DFT results

HSE06 hybrid DFT gives Cr2ZrGeS6 [Fdd2, #43] a computed least direct gap of 1.38 eV.
r2SCAN+rVV10 gives Tl2MoSe4 [C2, #5] a computed least direct gap of 0.73 eV.
r2SCAN+U predicts that RbFe3V2O10 [R3] has a computed least direct gap of 2.30 eV.
r2SCAN+U predicts that Ca2MnVO4 [P2/m, #10] has a computed least direct gap of 2.51 eV.
r2SCAN meta-GGA gives Ag3InGeO5 [Pna21] a computed least direct gap of 0.20 eV.
HSE06 hybrid DFT predicts that C14H6N6Se [P-1] has a computed least direct gap of 1.14 eV.
HSE06 hybrid DFT gives BaMn3S4 [P2/c, #13] a computed least direct gap of 2.99 eV and a density of 3.42 g/cm³.
HSE06 hybrid DFT predicts that Li8TeCl6 [Fm-3m] has a computed least direct gap of 2.22 eV and a computed band gap with spin-orbit coupling of 2.01 eV.
r2SCAN+U+rVV10 gives FeScSb2O6 [P21/c] a computed least direct gap of 2.04 eV.
HSE06 hybrid DFT gives Sb2F7 [P21/m] a computed least direct gap of 5.40 eV.
Measurements on Li3GaP2 (Cmce) find a band gap of 2.18 eV (powder, UV-Vis reflectance). r2SCAN meta-GGA predicts that Li3GaP2 [Cmce, #64] has a computed least direct gap of 1.58 eV.
HSE06+D3 gives Bi2NiHfO6 [P2_1/c, #14] a computed least direct gap of 4.06 eV and a density of 9.98 g/cm³.
HSE06 hybrid DFT gives iron(III) selenide [Cmc2_1, #36] a computed least direct gap of 1.52 eV.
r2SCAN meta-GGA predicts that La6O8(O2) [C2/m, #12] has a computed least direct gap of 4.19 eV.
HSE06 hybrid DFT gives SrYMgZr2N5 [P3m1, #156] a computed least direct gap of 1.94 eV.
r2SCAN+U+rVV10 predicts that CuZnVO4 [R3, #146] has a computed least direct gap of 2.09 eV.